Simulation summary

Task: estimate the r²SCAN result for SnGePb₄ (Cm, monoclinic) (-3% uniaxial deformation along [010]).
Answer: volume 36.9 Å³/atom

Task: estimate the r²SCAN result for WMnFeGa intermetallic (P4̄2m, tetragonal).
Answer: volume 12.4 Å³/atom

Q: What does GGA-PBEsol give for Sr2MnReO6 (Fm-3m) (at 4 GPa) (remark: doubtful)?
A: The volume is 11.5 Å³/atom.

Q: What does rev-vdW-DF2 give for Sn₂CdO₂Br₂ (C2/m, monoclinic)?
A: The volume is 22.7 Å³/atom.

Q: What does DFT-LDA give for NiAs-type BaO (P6₃/mmc, hexagonal) ((101̄0) biaxial strain, ε = -2%)?
A: The volume is 19.1 Å³/atom.

Q: What does HSE give for ZrPt₂Ga intermetallic (P4₂/mmc, tetragonal)?
A: The volume is 16.6 Å³/atom.

Task: estimate the GGA-PBEsol result for Nb₄ReMo intermetallic (Cmmm, orthorhombic).
Answer: volume 16.5 Å³/atom

Q: What does rev-vdW-DF2 give for copper chromium chloride (Cu₂CrCl₆) (R3, rhombohedral) (remark: doubtful)?
A: The volume is 21.0 Å³/atom.

Task: estimate the r²SCAN result for TaNb2Mn3 (I4/mmm) (I4/mmm order with 56% unlike pairs).
Answer: volume 14.2 Å³/atom

Task: estimate the DFT-LDA result for Ag₂CuIn₂ intermetallic (C2/m, monoclinic) ((010) biaxial strain, ε = -1.5%).
Answer: volume 17.2 Å³/atom

Q: What does r²SCAN give for BaMnAl₆ intermetallic (P4/mmm, tetragonal)?
A: The volume is 21.1 Å³/atom.

Q: What does r²SCAN give for MgPd4Zn2Ga (P4/mmm)?
A: The volume is 14.5 Å³/atom.

Task: estimate the GGA-PBEsol result for 4H-ZnS (P6₃mc, hexagonal) (+2% uniaxial deformation along [0001]).
Answer: volume 19.4 Å³/atom
As measured, unstrained ZnS (4-layer polytype, P63mc) has a volume of 19.81 Å³/atom (diffraction).

Task: estimate the HISS result for zinc platinum fluoride (ZnPtF₆) (P3̄1c, trigonal).
Answer: volume 12.5 Å³/atom
Experiment gives ZnPtF6 (R-3) a volume of 12.37 Å³/atom (diffraction).

Task: estimate the r²SCAN result for CaPd6Bi (Cmmm) (Cmmm order).
Answer: volume 17.1 Å³/atom

Task: estimate the GGA-PBEsol result for ReSTe (F4̄3m, cubic).
Answer: volume 21.0 Å³/atom
When it is measured, the volume is 21.11 Å³/atom (296 K, diffraction).